{"formula": "trigonal MgHf2Ni4Al", "sg": "P-3m1", "case": "-0.5% isotropic strain within the (10-10) plane", "xc": "r2SCAN", "mean atomic volume [Å³ per atom]": 14.5}
{"formula": "hexagonal titanium carbide (TiC)", "sg": "P63/mmc", "case": "2 GPa", "experiment": "TiC (Fm-3m) at ambient pressure: volume 10.13 Å³/atom (diffraction)", "xc": "r2SCAN", "mean atomic volume [Å³ per atom]": 10.7}
{"formula": "Pd6NiBi", "sg": "P4/mmm", "xc": "PET-OMat-S (machine-learned potential)", "mean atomic volume [Å³ per atom]": 16.0}
{"formula": "WMoSi3C5", "sg": "R3m", "case": "-3% biaxial strain in the (0001) plane", "xc": "PBEsol", "mean atomic volume [Å³ per atom]": 10.8}
{"formula": "trigonal ordered Ga0.875Al0.125Te0.375Se0.625", "sg": "P3m1", "case": "+1.5% isotropic strain within the (0001) plane", "xc": "rev-vdW-DF2", "mean atomic volume [Å³ per atom]": 27.6}
{"formula": "trigonal PtSn2Nb2S10", "sg": "P-3m1", "xc": "r2SCAN+D3(BJ)", "mean atomic volume [Å³ per atom]": 20.7}
{"formula": "trigonal CV2", "sg": "P-3m1", "case": "uniaxial strain ε = -2.4% along [0001]", "experiment": "unstrained CV2 (Pbcn): volume 10.99 Å³/atom (diffraction)", "xc": "PBEsol", "mean atomic volume [Å³ per atom]": 10.4}
{"formula": "cubic VRu3", "sg": "Pm-3m", "xc": "MS-B86bl", "mean atomic volume [Å³ per atom]": 13.4}